Calculated properties

At the optB88-vdW level, a neutral vacancy on the P sublattice (site 2 of 3) in orthorhombic ordered InP0.5As0.5 (space group Pmm2) (supercell of 32 atoms) (remark: doubtful) shows a total spin moment ms of the cell of 0.003 μ_B and a largest atomic spin magnetic moment of 0.000 μ_B.

According to PBEsol, the (010) surface of monoclinic V3S4 (trivanadium tetrasulfide) (space group C2/m) (7.9-Å-thick slab) (remark: not the ground state) has an E_vac − EF of 4.85 eV.

According to PET-OMAD-S (machine-learned potential), the cubic ordered Mg0.5Zn0.5Sc (110) surface (space group Fm-3m) (9.7-Å-thick slab) has a surface energy σ of 1.10 J m⁻².

At the HSE06 level, monoclinic MgNiF5 (space group C2/c) (remark: not the ground state) shows a calculated energy separation between the highest filled and lowest empty states of 2.634 eV and a largest atomic spin magnetic moment of 0.895 μ_B.

According to r2SCAN, a neutral Ga-on-P antisite (site 3 of 3) in monoclinic ordered In0.6Ga0.4P (space group C2) (vs. pure elements, 30 atoms/cell) has a ΔEf of 2.70 eV.

At the r²SCAN+D3(BJ) level, a neutral vacancy on the I sublattice in hexagonal CsVI3 (space group P6_3/mmc) (vs. pure elements, 30 atoms/cell) (remark: not the ground state) shows a ΔEf of 3.33 eV.

According to HSE06+D3, an atomically thin sheet of triclinic ordered ReS0.5Se1.5 (space group P-1) (number of layers: 1) has a calculated band-gap energy of 2.00 eV.

Experiment gives YF3 (Pnma) a volume of 11.96 Å³/atom (diffraction). According to r2SCAN, trigonal YF3 (yttrium(III) fluoride) (space group P-3c1) has an atomic volume of 11.5 A^3/atom.

At the SOGGA level, Hf substituting for Sc in ScCu6Si2 (space group P4/mmm) (1 in 4) shows a density of states within about 0.4 eV of the Fermi energy of 0.340 states/eV per atom.

At the PBEsol level, tetragonal Li2MgTiO4 (space group I-4m2) shows a ΔEf of -2.70 eV atom⁻¹.

At the PBEsol level, the (110) surface of Pt2NiAg (space group P4/mmm) (3.9 Å film) shows an E_vac − EF of 5.30 eV.

At the r2SCAN level, a neutral Mo-on-Ti antisite (site 1 of 2) in Ti4NbMo3C4 (space group R3m) (24-atom cell, from the pure elements) shows a ΔEf of 1.16 eV.